{"formula": "NiSi2Se5F", "sg": "C2/m", "xc": "r²SCAN+rVV10", "largest atomic moment [μB]": 0.72, "magnetisation [T]": 0.00, "size of the spin polarisation at Fermi level [%]": 0.00}
{"formula": "ZnAlPO", "sg": "P1", "xc": "r²SCAN+rVV10", "volume [Å³/atom]": 15.3}
{"formula": "Ba5Ta4O15", "sg": "P-3m1", "xc": "HSE06", "theoretical least direct gap [eV]": 4.67, "density [g/cm³]": 7.96, "energy above competing phases [meV/atom]": -22}
{"formula": "YHf3N5", "sg": "P6_3/mmc", "xc": "r2SCAN", "net magnetic moment [μB/atom]": 0.00}
{"formula": "Mg2VO3", "sg": "P-3m1", "xc": "r²SCAN+U", "volume [Å³/atom]": 9.5}
{"formula": "LaMnGa", "sg": "P4/nmm", "xc": "r2SCAN", "net magnetic moment [μB/atom]": 0.00}
{"formula": "ScVGe", "sg": "P-62m", "xc": "PBEsol", "net magnetic moment [μB/atom]": 0.00}
{"formula": "Mn2CrO6", "sg": "P42/mnm", "xc": "a test of r²SCAN+U's magnetic order (no splitting calculated)", "remark": "not an altermagnet", "mean altermagnetic splitting in HSE06 [eV]": 0.000}
{"formula": "Lu2In3P5", "sg": "P3m1", "xc": "r²SCAN+rVV10", "energy above competing phases [meV/atom]": 45}
{"formula": "Ag4Cu5O10", "sg": "P-1", "xc": "r2SCAN", "bulk modulus [GPa]": 66}
{"formula": "Sn3O2", "sg": "P2", "xc": "r²SCAN+rVV10", "density [g/cm³]": 6.02, "energy above competing phases [meV/atom]": 40, "cohesive energy [eV/atom]": 4.35, "states at Fermi level [per eV per atom]": 0.03}
{"formula": "beta-B2O3", "sg": "Cmc2_1", "case": "vacant O site", "xc": "the study of a defect (r²SCAN, against HSE06's band edges)", "defect's formation energy in mid-gap, under the growth that favours it [eV]": 2.13}
{"formula": "BaMnTaO5", "sg": "C2/m", "xc": "r²SCAN+U", "remark": "the magnetic order is undecided", "largest atomic moment [μB]": 4.26, "magnetisation [T]": 0.22, "lead of parallel spins over the best other order [meV per magnetic atom]": -8}
{"formula": "Co2NiAl4", "sg": "P4/mmm", "xc": "r2SCAN", "shear modulus [GPa]": 95, "Young's modulus [GPa]": 233}
{"formula": "MnFe2Pd", "sg": "P6_3/mmc", "xc": "r2SCAN", "net magnetic moment [μB/atom]": 0.00}
{"formula": "BiSc3O6", "sg": "P212121", "xc": "r²SCAN+rVV10", "volume [Å³/atom]": 12.6}
{"formula": "MgFe2RuO6", "sg": "R3", "xc": "r2SCAN", "gain of the lowest order found, collinear or not, over the try's own [meV per magnetic atom]": 0.0, "gain of a non-collinear order with the crystal held [meV per magnetic atom]": 0.0, "gain of a non-collinear order over the lowest collinear one [meV per magnetic atom]": 0.0, "gain of a non-coplanar order over the lowest flat or collinear one [meV per magnetic atom]": 0.0, "lead of the lowest order, collinear or not, over parallel spins [meV per magnetic atom]": 159, "magnetisation with spins free to turn [T]": 0.23}
{"formula": "Cu2ZnSi4CO12F2", "sg": "P-1", "xc": "r²SCAN+U+rVV10", "bulk modulus [GPa]": 53}
{"formula": "Ga2N", "sg": "R-3m", "xc": "r2SCAN", "density [g/cm³]": 5.99, "energy above competing phases [meV/atom]": 242, "cohesive energy [eV/atom]": 3.68, "states at Fermi level [per eV per atom]": 0.09}
{"formula": "Ni12Al11Si (0001)", "sg": "P3", "case": "no spin", "xc": "r2SCAN", "surface energy [J/m2]": 2.28}
{"formula": "Ca2Cu5N3", "sg": "Pmmm", "xc": "r2SCAN", "density [g/cm³]": 5.28, "energy above competing phases [meV/atom]": 159, "cohesive energy [eV/atom]": 4.04, "states at Fermi level [per eV per atom]": 0.08}
{"formula": "Sb2Te2S", "sg": "R-3m", "xc": "r²SCAN+rVV10", "volume [Å³/atom]": 30.0}
{"formula": "Th3Sb3As (32-51)", "sg": "R3c", "xc": "r²SCAN+rVV10", "surface energy [J/m2]": 1.20}
{"formula": "AuAl", "sg": "C2/m", "xc": "r2SCAN", "volume [Å³/atom]": 17.8}
{"formula": "SiO2", "sg": "Ibam", "expt.": "SiO2 (alpha, P3121): formation enthalpy = -910.94 kJ/mol (298 K)", "xc": "r2SCAN", "formation energy [eV/atom]": -3.02}
{"formula": "B1 PbS", "expt.": "band gap = 0.41 eV (direct)", "xc": "HSE06", "theoretical band gap [eV]": 0.80}
{"formula": "SnO2", "sg": "I4/m", "expt.": "SnO2 (P42/mnm): volume = 11.91 Å³/atom (diffraction)", "xc": "r²SCAN+U+rVV10", "volume [Å³/atom]": 14.9}
{"formula": "LaAgSb2O5", "sg": "Pc", "xc": "r²SCAN+rVV10", "volume [Å³/atom]": 16.1}
{"formula": "BiNbO4", "sg": "P6_3", "expt.": "BiNbO4 (Pnna): optical gap = 3.08 eV (at an unstated temperature, by diffuse reflectance, on a polycrystal)", "xc": "DD-r²SCANH with spin-orbit coupling", "theoretical band gap [eV]": 5.37}
{"formula": "VSiO3", "sg": "C2/c", "xc": "r²SCAN+U", "formation energy [eV/atom]": -2.74}
{"formula": "Sr2YBiSe5", "sg": "C2/m", "xc": "r2SCAN", "volume [Å³/atom]": 31.5}
{"formula": "CsAlSn4S10", "sg": "P-1", "xc": "HSE06", "theoretical band gap [eV]": 2.36}